{"formula": "marokite (Mn2CaO4)", "experiment": "ordered moment = 3.6 μB (orthorhombic, for Mn, 4.2 K)", "xc": "optB86b-vdW", "μ_spin(Mn) [μB]": 3.02}
{"formula": "epsilon-FeSi", "sg": "P2_13, No. 198", "experiment": "C44 = 125.2 GPa (single crystal, 300 K)", "xc": "r²SCAN+rVV10", "c33 [GPa]": 377, "c44 [GPa]": 142, "c66 [GPa]": 142}
{"formula": "Heusler SnHfRu2", "sg": "Fm-3m, No. 225", "xc": "LAK", "computed band-gap energy [eV]": 0.00}
{"formula": "zircon-type ScPO4", "sg": "I41/amd", "xc": "PBE0", "maximum Gamma-point phonon wavenumber with the LO-TO correction [cm-1]": 1224}
{"formula": "perovskite ZnKF3", "sg": "Pm-3m, No. 221", "experiment": "C44 = 38.1 GPa", "xc": "HSE06+D3", "c33 [GPa]": 144, "c44 [GPa]": 36.8, "c66 [GPa]": 36.8}
{"formula": "orthorhombic FeLa4Sb2S10", "sg": "Pbcm, No. 57", "xc": "r2SCAN meta-GGA", "μ_spin(Fe) [μB]": 3.19}
{"formula": "B1 GdN", "experiment": "GdN (Fm-3m): ordered moment = 7 μB (film, 79.4 nm, for Gd, SQUID saturation magnetisation)", "xc": "vdW-DF-cx", "μ_spin(Gd) [μB]": 6.86}
{"formula": "alpha-W2YbKO8", "xc": "AM05", "lattice parameter a [angstrom]": 10.715, "cell length b [angstrom]": 10.344, "length of lattice vector c [angstrom]": 7.486, "angle β between lattice vectors a and c [deg]": 130.97}
{"formula": "fluorite CeO2", "experiment": "bulk modulus = 220 GPa (fluorite)", "xc": "r²SCANh", "B_0 [GPa]": 203}
{"formula": "AlB2-type TaB2", "sg": "P6/mmm, No. 191", "experiment": "bulk modulus = 336.3 GPa (AlB2-type hexagonal, powder, equation of state from high-pressure X-ray diffraction)", "xc": "PBEsol, Reuss's bound at 300 K, on the crystal relaxed again in that", "B_0 [GPa]": 306}
{"formula": "hexagonal Ni2P", "sg": "P-62m, No. 189", "experiment": "a = 5.864, c = 3.385 Å (Fe2P type, 915 degrees noted beside entry)", "xc": "r2SCAN meta-GGA", "lattice parameter a [angstrom]": 5.810, "length of lattice vector c [angstrom]": 3.351}
{"formula": "marcasite-type RuSb2", "case": "on the r2SCAN structure", "experiment": "smallest direct gap = 0.79 eV (orthorhombic marcasite-type, single crystal, along c, infrared reflectivity)", "xc": "LC-ωPBE", "computed lowest direct bandgap [eV]": 5.00}
{"formula": "monoclinic Ta2K3AsSe11", "sg": "Cc, No. 9", "xc": "r²SCAN+rVV10, corrected for spin-orbit coupling", "heat of formation [eV atom⁻¹]": -0.84}
{"formula": "AlB2-type ScB2", "sg": "P6/mmm, No. 191", "experiment": "Young's modulus = 480 GPa (experiment quoted from Levchenko et al.)", "xc": "revPBE", "isotropic shear modulus [GPa]": 190, "isotropic Young's modulus [GPa]": 424, "Poisson's ratio (polycrystalline average)": 0.117, "c11 [GPa]": 483, "c12 [GPa]": 46.7, "c13 [GPa]": 62.5}
{"formula": "orthorhombic SnSr2Se5", "sg": "P2_12_12, No. 18", "xc": "DFT (PBEsol)", "heat of formation [eV atom⁻¹]": -1.20}
{"formula": "BiCuOSe", "sg": "P4/nmm", "xc": "RPBE", "heat of formation [eV atom⁻¹]": -0.54}
{"formula": "tetragonal PbTl4Te3", "sg": "I4/mcm, No. 140", "experiment": "volume = 31.96 Å³/atom (diffraction)", "xc": "DFT (PBE)", "V/N [Å^3/atom]": 34.0}
{"formula": "alpha-Bi2Mg3", "sg": "P-3m1, No. 164", "experiment": "formation enthalpy = -36.5 kcal/mol, or -0.317 eV/atom", "xc": "BLYP", "heat of formation [eV atom⁻¹]": -0.31}
{"formula": "bcc Nb", "experiment": "shear modulus = 37.5 GPa (bcc, polycrystal, 298 K), Young's modulus = 104.9 GPa (bcc, polycrystal, 298 K), Poisson's ratio = 0.38, C11 = 240.2 GPa (bcc, single crystal, 298 K), C12 = 134 GPa (single crystal, 300 K)", "xc": "r2SCAN meta-GGA", "isotropic shear modulus [GPa]": 22.6, "isotropic Young's modulus [GPa]": 65.0, "Poisson's ratio (polycrystalline average)": 0.438, "c11 [GPa]": 251, "c12 [GPa]": 139, "c13 [GPa]": 139}
{"formula": "rock-salt NaI", "experiment": "refractive index = 1.77 (single crystal, Tl-activated scintillator)", "xc": "r2SCAN meta-GGA", "remark": "of the electrons alone, at long wavelengths", "optical refractive index": 1.78, "birefringence": 0.000}
{"formula": "B2 AlFe", "xc": "BEEF-vdW", "remark": "in the listed cell's axes, as a mean over any domains of the calculated P4/mmm structure", "c11 [GPa]": 222, "c12 [GPa]": 89.1, "c13 [GPa]": 89.1, "c33 [GPa]": 222, "c44 [GPa]": 131, "c66 [GPa]": 131}
{"formula": "β-PbF2", "experiment": "highest zone-centre phonon = 257 cm⁻¹ (300 K, Raman scattering)", "xc": "AM05", "remark": "without LO-TO splitting", "top zone-centre optical mode [cm-1]": 242}
{"formula": "beta-HfB2O5", "xc": "r²SCAN+rVV10", "computed band-gap energy [eV]": 4.98}
{"formula": "orthorhombic Gd2Ba3P4S16", "sg": "Pbcn, No. 60", "xc": "vdW-DF-cx", "μ_spin(Gd) [μB]": 6.89}